Simulation summary

Within HSE06, ZrGeSb (space group P4/nmm) (+1% uniaxial strain along [001]) is found to have a density of electronic states g(E) within roughly 0.2 eV on either side of the Fermi level of 0.287 states/eV per atom, an E(ε) − E(0) of 1.181 meV per atom and a uniaxial tensile stress (negative in compression) of 1.958 GPa. iodine(I) bromide (space group P21/c) was studied in r2SCAN+D3(BJ) (remark: doubtful: it relaxed to a cell whose proportions differ from the given one's by over 8%), where its ΔEf equals -0.4 eV/atom. In experiments on IBr (Cmc21), the formation enthalpy is -10.5 kJ/mol (298 K). LaSc5N6 (space group P-3m1) was studied in PET-MAD-S 1.6 (machine-learned potential) (remark: without LO-TO splitting), where its highest Γ-point phonon frequency equals 627 cm-1. Sc3NiCu2 (space group Cmmm) (at 4 GPa) was studied in v2-sregTM, where its density of electronic states g(E) within roughly 0.2 eV on either side of the Fermi level equals 0.667 states/eV per atom. TaRe (space group Pm-3m) was studied in SevenNet-0 (machine-learned potential), where its ΔEf equals -0.4 eV/atom. Within PBEsol, Mg4SbPN6 (space group Cm) (remark: without LO-TO splitting) is found to have a highest Γ-point phonon frequency of 928 cm-1. Within r2SCAN+D4, Sr3CuAg2As3 (space group R32) (at 6 GPa) is found to have a density of electronic states g(E) within roughly 0.2 eV on either side of the Fermi level of 0.132 states/eV per atom. Within PBEsol, lanthanum oxytelluride (space group I4/mmm) (+2.25% uniaxial strain along [110]) is found to have a lowest zone-center optical phonon frequency (negative if imaginary) of 66.40 cm-1, a direction-averaged lattice contribution to the thermal conductivity at 300 K of 7.229 W/mK, a κL (⊥ c, 300 K) of 8.979 W/mK, a c-axis lattice thermal conductivity at 300 K of 3.728 W/mK and a Tr(κL)/3 at 300 K with zero isotopic mass variance of 7.408 W/mK. Within vdW-DF-cx, ScAlTa2O8 (space group Imm2) (remark: doubtful: it includes the strain energy of another functional's geometry) is found to have a ΔEf of -3.2 eV/atom. CaPd2PSi (space group I4mm) (on the lattice of CaPd2PAs) was studied in r2SCAN, where its phonon-limited basal-plane resistivity at 300 K equals 45.68 uOhm cm, its e-ph resistivity at 300 K (I ∥ c) equals 19.22 uOhm cm, its total EPC strength λ equals 0.525 and its electronic mean free path ℓ at 300 K equals 5.853 nm. Within PBE0, Hg2Zn3S5 (space group R3m) is found to have a calculated lowest direct band-gap energy E_dir of 2.240 eV, a Hill shear modulus of 25.56 GPa, a Young's modulus (Voigt–Reuss–Hill average) of 68.10 GPa, an elastic stiffness coefficient c11 of 98.32 GPa, an elastic stiffness coefficient c12 of 50.56 GPa and an elastic stiffness coefficient c13 of 45.73 GPa. Within r2SCAN, silver aluminum disulfide (space group P3m1) (+1.5% biaxial strain in the (11-20) plane, other dimensions held) is found to have a calculated lowest direct band-gap energy E_dir of 2.242 eV. When unstrained AgAlS2 (I-42d) is measured, the band gap is 3.13 eV (single crystal, room-temperature gap). Within PBEsol, LiSrAs (space group P-6m2) is found to have an elastic stiffness coefficient c13 of 10.36 GPa, an elastic stiffness coefficient c33 of 90.58 GPa, an elastic stiffness coefficient c44 of 19.28 GPa, a Poisson's ratio νH in the Hill approximation of 0.214, a speed of sound (longitudinal, polycrystalline) of 4.461 km s⁻¹ and a speed of sound (shear waves, polycrystal) of 2.690 km s⁻¹. Within r2SCAN, AlIn5SbAs5 (space group P1) (remark: doubtful: the gap is so narrow that the bands may be inverted) is found to have a me* of 0.04 m_0. Within BEEF-vdW, Rh2ZnIn (space group P4/mmm) (on the lattice of Rh2ZnAl) is found to have a lowest zone-center optical phonon frequency (negative if imaginary) of 159.8 cm-1. YNiZn4 (space group R3m) was studied in r2SCAN, where its lowest zone-center optical phonon frequency (negative if imaginary) equals 76.89 cm-1. ScSbO4 (space group Cmmm) was studied in vdW-DF-cx (remark: doubtful: it includes the strain energy of another functional's geometry), where its ΔEf equals -2.3 eV/atom. ruthenium monoaluminide (space group P2/m) (on the lattice of AgAl) was studied in r2SCAN, where its average nearest-neighbor distance equals 2.650 Å and its Ru-site bond length averaged over the 12 nearest neighbours equals 2.871 Å. AuLiIn2O4 (space group P-6m2) (at 4 GPa) was studied in PET-OMat-S (machine-learned potential) (remark: without LO-TO splitting), where its highest Γ-point phonon frequency equals 905 cm-1. Within HSE06, MnFe2Ni3 (space group P4/mmm) is found to have a net magnetic moment μ of 2.3 μB/atom. CoZnSn2O6 (space group R3) was studied in rigid-ion Morse (force field) (remark: without LO-TO splitting), where its highest Γ-point phonon frequency equals 750 cm-1. zinc metasilicate (space group P-1) was studied in HISS, where its lowest zone-center optical phonon frequency (negative if imaginary) equals 84.87 cm-1. Within PBEsol, Sr2Ag3In (space group Cm) (at 3 GPa) is found to have a density of electronic states g(E) within roughly 0.2 eV on either side of the Fermi level of 0.576 states/eV per atom. MoGeP (space group P4/nmm) was studied in N12, where its atomic volume equals 14 Å³/atom.